{"compound": "Co2NiSi6", "space_group": "No. 164", "system": "+2.4% (11-20) biaxial strain", "method": "PBE", "density of states within about 0.2 eV of the Fermi energy [states/eV per atom]": 0.254, "average of the two in-plane principal stresses (tension taken as positive) [GPa]": 6.692}
{"compound": "Sr2HfMnO6", "space_group": "P4/mmm", "system": "-3% uniaxial strain along [001], other dimensions held", "method": "PBE", "remark": "not the ground state; doubtful", "density of states within about 0.2 eV of the Fermi energy [states/eV per atom]": 0.150, "near-E_F spin polarization [%]": 92.29, "strain energy [meV atom⁻¹]": 13.54}
{"compound": "MoReSe4", "space_group": "No. 187", "method": "SCAN", "density of states within about 0.2 eV of the Fermi energy [states/eV per atom]": 0.516}
{"compound": "MgIrP2", "space_group": "No. 160", "method": "PBE", "density of states within about 0.2 eV of the Fermi energy [states/eV per atom]": 0.495, "mean Fermi speed [10⁵ m/s]": 5.022}
{"compound": "NbReSSe3", "space_group": "No. 156", "method": "LDA (VWN)", "density of states within about 0.2 eV of the Fermi energy [states/eV per atom]": 0.731, "largest local magnetic moment (spin contribution) [μB]": 0.000}
{"compound": "NbW2Si6", "space_group": "No. 12", "method": "PBE", "density of states within about 0.2 eV of the Fermi energy [states/eV per atom]": 0.256}
{"compound": "ZnY6Ag", "space_group": "No. 187", "method": "PW91", "density of states within about 0.2 eV of the Fermi energy [states/eV per atom]": 1.242}
{"compound": "B2 AuZn", "method": "MS2", "density of states within about 0.2 eV of the Fermi energy [states/eV per atom]": 0.230, "mean Fermi speed [10⁵ m/s]": 14.83}
{"compound": "TaNiAl2", "space_group": "No. 139", "method": "PBEsol", "density of states within about 0.2 eV of the Fermi energy [states/eV per atom]": 0.707, "mean Fermi speed [10⁵ m/s]": 3.229}
{"compound": "ZrVMn", "space_group": "Imma", "system": "+1.5% uniaxial strain along [010]", "method": "PBE", "density of states within about 0.2 eV of the Fermi energy [states/eV per atom]": 0.859, "strain energy [meV atom⁻¹]": 1.531, "uniaxial stress σ (positive in tension) [GPa]": 2.211}
{"compound": "SrFe2P2", "space_group": "No. 139", "method": "PBEsol", "density of states within about 0.2 eV of the Fermi energy [states/eV per atom]": 0.475, "ħω_p (directional average) [eV]": 3.339, "intraband plasma frequency ω_p (E ∥ ab) [eV]": 3.428, "c-axis Drude plasma frequency [eV]": 3.155, "direction-averaged resistivity scaling figure of merit (ρ_0λ) [10⁻¹⁶ Ω m²]": 18.06, "basal-plane resistivity scaling figure of merit (ρ_0λ) [10⁻¹⁶ Ω m²]": 17.50}
{"compound": "WNbS2Te2", "space_group": "No. 187", "method": "PBE+D3(BJ)", "density of states within about 0.2 eV of the Fermi energy [states/eV per atom]": 0.681, "G_H [GPa]": 30.31, "VRH-averaged elastic modulus E [GPa]": 76.44, "single-crystal elastic constant C11 [GPa]": 127.4, "single-crystal elastic constant C12 [GPa]": 49.75, "single-crystal elastic constant C13 [GPa]": 21.90}
{"compound": "PdCo3", "space_group": "No. 166", "method": "PW91", "density of states within about 0.2 eV of the Fermi energy [states/eV per atom]": 1.162, "mean Fermi speed [10⁵ m/s]": 2.864, "near-E_F spin polarization [%]": -71.47, "largest local magnetic moment (spin contribution) [μB]": 1.818}
{"compound": "B1 vanadium monocarbide", "observed": "Young's modulus = 430 GPa (polycrystal, ultrasonic)", "method": "PBEsol", "density of states within about 0.2 eV of the Fermi energy [states/eV per atom]": 0.544, "mean Fermi speed [10⁵ m/s]": 4.802, "VRH-averaged elastic modulus E [GPa]": 550.1, "single-crystal elastic constant C11 [GPa]": 701.8, "single-crystal elastic constant C12 [GPa]": 142.7, "single-crystal elastic constant C44 [GPa]": 194.8}
{"compound": "Ge2C", "space_group": "No. 156", "method": "r2SCAN", "density of states within about 0.2 eV of the Fermi energy [states/eV per atom]": 0.205}
{"compound": "AuAg", "space_group": "Pm-3m", "method": "PBEsol", "density of states within about 0.2 eV of the Fermi energy [states/eV per atom]": 0.293}